At the HSE06+BSE level, monoclinic Cs$_{2}$RbKCl$_{4}$ in P2/m shows an E$_{B}$ of the lowest-lying direct exciton of 1.050 eV, a lowest bright exciton energy of 5.147 eV and a real part of the complex refractive index at 589 nm with excitonic effects of 1.707. According to G0W0+BSE, monoclinic CaClI in C2/m (+1.5% uniaxial strain along [001]) has an E$_{B}$ of the lowest-lying direct exciton of 1.054 eV and a real part of the complex refractive index at 589 nm with excitonic effects of 1.858. According to HSE06+BSE, beta-BeO (-1.2% biaxial strain in the (001) plane) has an E$_{B}$ of the lowest-lying direct exciton of 0.740 eV, a lowest bright exciton energy of 8.614 eV and a real part of the complex refractive index at 589 nm with excitonic effects of 1.753. As measured, unstrained BeO (hexagonal, P63mc) has a refractive index of 1.72 (at 589 nm). As measured, unstrained BeO (wurtzite, P63mc) has an exciton binding energy of 175 meV. According to HSE06+BSE, rock salt NaF has an E$_{B}$ of the lowest-lying direct exciton of 1.909 eV, a lowest bright exciton energy of 6.723 eV and a real part of the complex refractive index at 589 nm with excitonic effects of 1.415. In the lab, it shows an exciton binding energy of 0.8 eV (Frenkel exciton) and a refractive index of 1.326 (at 589 nm). According to HSE06+BSE, NaAgF6 in R-3m (at 1.5 GPa) has an E$_{B}$ of the lowest-lying direct exciton of 2.655 eV and a lowest bright exciton energy of 2.275 eV. At the HSE06+BSE level, NaLiClI in Cc shows an E$_{B}$ of the lowest-lying direct exciton of 0.763 eV, a lowest bright exciton energy of 4.227 eV and a real part of the complex refractive index at 589 nm with excitonic effects of 1.859. According to G0W0+BSE, montroydite (HgO) (+1% biaxial strain in the (001) plane) has an E$_{B}$ of the lowest-lying direct exciton of 0.563 eV. At the HSE06+BSE level, cubic SnF$_{4}$ in I$\bar{4}$3m shows an E$_{B}$ of the lowest-lying direct exciton of 1.405 eV, a lowest bright exciton energy of 4.102 eV and a real part of the complex refractive index at 589 nm with excitonic effects of 1.606. According to HSE06+BSE, RaS2 in C2/c has an E$_{B}$ of the lowest-lying direct exciton of 0.710 eV. According to HSE06+BSE, orthorhombic SiH$_{3}$Br in Pmn2$_{1}$ has an E$_{B}$ of the lowest-lying direct exciton of 1.758 eV, a lowest bright exciton energy of 4.092 eV and a real part of the complex refractive index at 589 nm with excitonic effects of 1.767. At the HSE06+BSE level, SiH3I in Pmn21 shows an E$_{B}$ of the lowest-lying direct exciton of 1.391 eV, a lowest bright exciton energy of 3.416 eV and a real part of the complex refractive index at 589 nm with excitonic effects of 1.901. At the HSE06+BSE level, tetragonal K$_{2}$MgGeO$_{4}$ in I$\bar{4}$ shows an E$_{B}$ of the lowest-lying direct exciton of 1.085 eV and a real part of the complex refractive index at 589 nm with excitonic effects of 1.746.